Cs2O (space group Fd-3m) was studied in HSE06, on r²SCAN+rVV10's cells, where its HSE06 gap's slope with pressure equals 350.6 meV per GPa.

Within r²SCAN+U, GaCr(HF2)F5 (space group Pc) is found to have a density of 3.67 g/cm³ and an energy above competing phases of 21 meV/atom.

Within DFT-PBE, Sc2CoCuGa2 (space group P21/m) is found to have a shear modulus of 34.4 GPa and a Young's modulus of 93 GPa.

Within DFT-r2SCAN, RbAgF3 (space group I4/mcm) is found to have a bulk modulus of 59 GPa.

Within r²SCAN+rVV10, Rb3As7 (space group P21) is found to have a volume of 33 Å³/atom. In the lab, Rb3As7 (P21/c) shows a volume of 33.38 Å³/atom (diffraction).

Within PBEsol+U+V, Rb2NaNiF6 (space group I4/mmm) (element: Ni) is found to have a mean U by linear response of 7.65 eV, a mean V to the ligands by linear response of 1.58 eV and a d share of the valence-band top by PBEsol+U+V of 19 %.

Sc2Be3Ga (space group R-3m) was studied in DFT-r2SCAN, where its shear modulus equals 67.1 GPa and its Young's modulus equals 163 GPa.

CsScTe2 (space group I-42d) was studied in DFT-r2SCAN, where its formation energy equals -1.3 eV/atom.

CoAsO4 (space group P3121) was studied in r²SCAN+U, where its volume equals 14 Å³/atom.

SrRh3Cu2 (space group P6/mmm) was studied in DFT-r2SCAN, where its largest atomic moment equals 0.49 μB, its magnetisation equals 0.00 T, its size of the spin polarisation at Fermi level equals 0.0 % and its lead of parallel spins over the best other order equals -19.9 meV per magnetic atom.

NaRuIrO6 (space group P21/m) was studied in DFT-r2SCAN, where its formation energy equals -1.0 eV/atom.

Within HSE06+D3, Sr2MgBr6 (space group P-31m) is found to have a formation energy of -2.1 eV/atom.

PbNiF4 (space group C2/c) was studied in r²SCAN+U, where its largest atomic moment equals 1.74 μB, its magnetisation equals 0.00 T and its lead of parallel spins over the best other order equals -11 meV per magnetic atom.

Li4CaO3 (space group R-3m) was studied in DFT-r2SCAN, where its volume equals 10 Å³/atom.

Fe3GaAs (space group P-6m2) was studied in DFT-PBE, where its formation energy equals -0.1 eV/atom.

Within DFT-PBE, ScZrPt (space group Fddd) is found to have a density of 8.91 g/cm³, an energy above competing phases of 68 meV/atom, a cohesive energy of 6.09 eV/atom and a states at Fermi level of 1.10 per eV per atom.

Na2HgGa (space group F-43m) was studied in DFT-r2SCAN, where its volume equals 22 Å³/atom.

Within DFT-r2SCAN, BaLaCu4O8 (space group Immm) (remark: the magnetic order is undecided) is found to have a largest atomic moment of 0.17 μB, a magnetisation of 0.06 T, a size of the spin polarisation at Fermi level of 98 % and a lead of parallel spins over the best other order of 1 meV per magnetic atom.

LiCa2P (space group P63/mmc) was studied in r²SCAN+rVV10, where its net magnetic moment equals 0.0 μB/atom.

Ruddlesden-Popper Sr3Fe2O6 (element: F) was studied in the filling of voids (a learned potential's choice of filling), where its F atoms taken up per formula unit equals 1.

Within r²SCAN+rVV10, BiP6F3 (space group P-1) is found to have an energy above competing phases of 47 meV/atom and a cohesive energy of 3.67 eV/atom.

C1b MnCoSb was studied in DFT-r2SCAN, where its largest atomic moment equals 3.68 μB and its size of the spin polarisation at Fermi level equals 68 %.

VNCl (space group Pmmn) was studied in r²SCAN+rVV10, where its density equals 3.60 g/cm³, its cohesive energy equals 4.96 eV/atom and its states at Fermi level equals 0.269 per eV per atom.

Ru3ZnP2 (space group P-4m2) was studied in DFT-r2SCAN, where its shear modulus equals 41 GPa and its Young's modulus equals 114 GPa.